Computed values

1. N2 O1 Si2 [Cmc2$_{1}$], +1.2% axial strain in the [100] direction: GLLB-SC calculated band gap 8.04 eV
2. Ge4 Ni1 Pd2 Pt1 [Pm], -4.5% biaxial strain parallel to (001): AM05 density of states within about 0.2 eV of the Fermi level 0.359 states/eV per atom, energy relative to the unstrained cell 41.68 meV/atom, mean in-plane stress, positive in tension -9.539 GPa
3. orthorhombic ZnGeN$_{2}$ [Pna2$_{1}$], -2.4% biaxial strain parallel to (010): DFT-PBE volume 11.4 Å³ per atom [observed: unstrained ZnGeN2 (Pna21): volume 11.40 Å³/atom (diffraction)]
4. chalcopyrite CuAlTe$_{2}$: DFT-PBEsol lattice constant a 6.002 Å, lattice constant c 11.95 Å, density 5.332 g/cm³, mean distance to the nearest neighbour 2.575 Å [observed: a = 5.967, c = 11.8 Å, density 5.5 g/cm³ (chalcopyrite)]
5. S2 W1 [P6$_{3}$/mmc], +3% axial strain in the [1-100] direction: DFT (LDA) lowest optical phonon at the zone centre (negative if imaginary) 33.45 cm⁻¹
6. ordered Sn$_{0.5}$Ge$_{0.5}$Te [P4/mmm], +3% biaxial strain parallel to (001): SCAN volume 30.7 Å³ per atom
7. HfTiSe4, sheet: DFT (LDA) (remark: doubtful) density of states within about 0.2 eV of the Fermi level 0.172 states/eV per atom
8. Be1 Ge1 Pt2 [Fm-3m]: DFT-PBEsol density of states within about 0.2 eV of the Fermi level 0.502 states/eV per atom, mean Fermi velocity 6.368 10⁵ m/s
9. In1 Li1 Te2 [R3m]: rev-vdW-DF2 volume 33.3 Å³ per atom
10. rosiaite (PbSb$_{2}$O$_{6}$), at 3 gigapascals: DFT-PBE volume 14.7 Å³ per atom [observed: PbSb2O6 (P-31m) at ambient pressure: volume 14.49 Å³/atom (diffraction)]
11. cubic KBH$_{4}$ [F-43m], +2% axial strain in the [110] direction: DFT-PBE (remark: without LO-TO splitting) top optical phonon 2346 cm⁻¹ [observed: unstrained KBH4 (rock salt type, face-centred cubic, Fm-3m): highest zone-centre phonon 2305 cm⁻¹ (powder, Raman spectroscopy)]
12. Bi2 Hf4 K1 Na1 O12 [Pmm2]: DFT-PBEsol lattice constant a 5.730 Å, lattice constant b 8.208 Å, lattice constant c 5.890 Å, density 8.309 g/cm³, mean distance to the nearest neighbour 2.103 Å, shortest distance from O to its first shell of neighbours 2.002 Å
13. ordered In$_{0.5}$Ga$_{0.5}$P [P3m1], -0.8% axial strain in the [0001] direction: DFT (LDA) volume 22.1 Å³ per atom
14. Al2 Ga1 Sb3 [I-4m2]: HSE06@PBE calculated band gap 1.31 eV
15. β-LiAsSe$_{2}$: PBE+D2 calculated smallest direct gap 0.575 eV [observed: band gap 1.06 eV (powder)]
16. cristobalite-like BPO$_{4}$: PW91 volume 10.6 Å³ per atom [observed: volume 10.38 Å³/atom (diffraction)]
17. BaSrZr2O6 [P4/mmm], +0.75% biaxial strain in the (001) plane: PET-OMAD-S+D3(BJ) (machine-learned potential) volume 14.2 Å³ per atom
18. FeNi3 [Pmmm]: DFT-PBE volume 11.1 Å³ per atom [observed: FeNi3 (Pm-3m): volume 11.14 Å³/atom (diffraction)]
19. Mg3ZnO4 [Pmmm], -3% uniaxial strain along [100], other dimensions held: HSE06@PBE calculated band gap 5.17 eV
20. La2 O1 Se2, two-dimensional structure: PET-MAD-S 1.6+D3(BJ) (machine-learned potential) mean in-plane Young's modulus of the sheet 157.4 N/m
21. Co2 Fe1 Tl1 [Fm-3m]: DFT-PBEsol (remark: doubtful) density of states within about 0.2 eV of the Fermi level 0.403 states/eV per atom, spin polarisation near the Fermi level 3.91 %
22. ordered Mg$_{0.25}$Zn$_{0.75}$O [P3m1], -0.5% biaxial strain parallel to (11-20): DFT-PBEsol volume 11.8 Å³ per atom
23. Hf1 O4 Sn1 [Cmmm], -1% axial strain in the [010] direction: DFT (LDA) lowest optical phonon at the zone centre (negative if imaginary) 87.30 cm⁻¹
24. ordered Ge$_{0.5}$Si$_{0.5}$N [R3m]: PBE+D3(BJ) static permittivity 10.2
25. Ge1 Hf1 O8 Pb1 Si1 [Imm2]: DFT-PBE hole mass (harmonic mean over directions) 1.672 m_e
26. ordered Ge$_{0.5}$Si$_{0.5}$O$_{2}$ [C2]: DFT-PBEsol (remark: doubtful) mean distance to the nearest neighbour 1.674 Å
27. KCuMnS2 [I-4m2]: SCAN net moment 1.00 μB per atom
28. ordered Sn$_{0.5}$Si$_{0.5}$C [P-4m2]: DFT-PBEsol volume 12.9 Å³ per atom
29. Au5 Ni3 [P4mm]: DFT-PBE net moment 0.11 μB per atom
30. Al2 As1 In1 N2 [I-4m2]: SCAN calculated band gap 0.00 eV
31. Ga2AlSbAs2 [Cm], -2% biaxial strain in the (001) plane: PET-MAD-S 1.6 (machine-learned potential) volume 24.1 Å³ per atom
32. CaF2-type NiSi$_{2}$, +2% strain along the [111] axis, no transverse cell relaxation: DFT-PBE mean distance to the nearest neighbour 2.367 Å, shortest distance from Si to its first shell of neighbours 2.367 Å, longest distance from Si to its first shell of neighbours 2.389 Å